Task: estimate the r2SCAN result for cuprous nitride (P6322) (in the Ni3N lattice) (remark: without LO-TO splitting).
Answer: highest Γ-point phonon frequency 625 cm-1
When Cu3N (cubic anti-ReO3, Pm-3m) is measured, the highest zone-centre phonon is 629.1 cm⁻¹ (film, FTIR reflectivity and transmissivity).